Calculated properties

PBEsol run on villiaumite (NaF), (001) slab, slab thickness = 7.0 Å finished: electron affinity = 1.0 eV
r2SCAN run on C (#206), (001) slab, H-passivated thin film, t = 4.5 Å finished: electron affinity = 0.7 eV
PBE0@PBE run on cadmium zinc telluride (CdZnTe2) (#160), (11-20) slab, slab thickness = 6.8 Å finished: electron affinity = 3.1 eV
HSEsol run on CuPt-ordered InGaAs2 (#160), (11-20) slab, slab thickness = 6.3 Å finished: electron affinity = 4.4 eV
PBE+D3(BJ) run on MgNSe3 (#148), 2D form, 1-layer slab finished: electron affinity = 5.3 eV
PBE run on scheelite-type ZrSiO4, (001) slab, slab thickness = 5.3 Å finished: electron affinity = 3.3 eV
PBEsol run on scrutinyite-type SnO2, (100) slab, slab thickness = 7.1 Å finished: electron affinity = 6.6 eV; vs measured: SnO2 (P42/mnm): electron affinity 4.8 eV
PBE+D3 run on In5P3Sb2 (#119), (100) slab, slab thickness = 4.3 Å finished: electron affinity = 3.5 eV
r2SCAN run on cadmium zinc selenide (CdZnSe2) (#26), (010) slab, slab thickness = 14.4 Å finished: electron affinity = 4.1 eV
rVV10 run on tin oxide (SnO) (#31), 2D form, number of layers: 2 finished: electron affinity = 3.2 eV; vs measured: SnO (P4/nmm): electron affinity 3.8 eV (printed film about 4 nm thick, UPS)
HSE06 run on InS, sheet finished: electron affinity = 4.3 eV
HSE03 run on GeSb2Se4 (#160), 2D form, 1-layer slab (remark: doubtful: the step to a band edge, which was taken from another method's bands, may not hold here) finished: electron affinity = 5.5 eV
rev-vdW-DF2 run on alpha-GeSe (#62), 2D form, number of layers: 4 finished: electron affinity = 3.9 eV; vs measured: GeSe (Pnma): electron affinity 4.27 eV (ionisation energy less the band gap)
r²SCAN+D4 run on α-quartz SiO2 (P3221), (0001) surface, 9.1 Å film finished: electron affinity = 4.4 eV; vs measured: SiO2 (amorphous): electron affinity 0.9 eV (298 K)
r2SCAN run on W2Te3S, 2D form finished: electron affinity = 3.8 eV
PBE+D3(BJ) run on 1T-HfSe2 (#164), 2D form, number of layers: 4 finished: electron affinity = 5.1 eV
PBE run on InGaNAs (P3m1), (11-20) surface, 3.8 Å film finished: electron affinity = 3.6 eV
LDA run on AgNO2 (#44), 2D form, 1-layer slab finished: electron affinity = 6.0 eV
PBE run on sodium iodide (NaI) (#225), (110) slab, slab thickness = 6.8 Å finished: electron affinity = 2.5 eV; vs measured: NaI (Fm-3m): electron affinity 1.5 eV
PBEsol run on Ge2SiH, 2D form, Cl substitution at the outermost H sites finished: electron affinity = 5.1 eV
RPBE run on magnesium cadmium selenide (MgCdSe2) (#186), (10-10) slab, slab thickness = 3.7 Å finished: electron affinity = 3.2 eV
PBE+D3(BJ) run on Ge4H, 2D form finished: electron affinity = 4.4 eV
LDA run on Sb2Se2Te (#160), 2D form, number of layers: 3 (remark: doubtful) finished: electron affinity = 5.6 eV
PBE+U run on zirconium titanium oxide (ZrTiO4) (#18), (001) slab, slab thickness = 11.4 Å finished: electron affinity = 1.9 eV
HSEsol run on Sb2S3 (#166), 2D form, number of layers: 2 finished: electron affinity = 5.1 eV
HSEsol run on B3As2Sb (#156), (11-20) slab, slab thickness = 3.5 Å finished: electron affinity = 3.9 eV
PBE run on aluminum arsenide (AlAs), slab cut parallel to the (10-10) plane, around 14 angstroms thick, outermost arsenic swapped out for phosphorus finished: electron affinity = 3.8 eV
PBEsol run on monoclinic ZrO2 (#14), (001) slab, slab thickness = 5.2 Å finished: electron affinity = 3.2 eV; vs measured: ZrO2 (phase not stated): electron affinity 2.4 eV
LDA run on cadmium chloride (CdCl2) (#58), (001) slab, slab thickness = 3.9 Å finished: electron affinity = 4.9 eV
PBE run on monoclinic MgWO4, (010) slab, slab thickness = 17.3 Å finished: electron affinity = 3.5 eV
HSE06@PBE run on PbBrI (#156), 2D form, 1-layer slab (remark: doubtful) finished: electron affinity = 3.6 eV
RPBE run on 2H-WTe2, 2D form, number of layers: 3 finished: electron affinity = 3.5 eV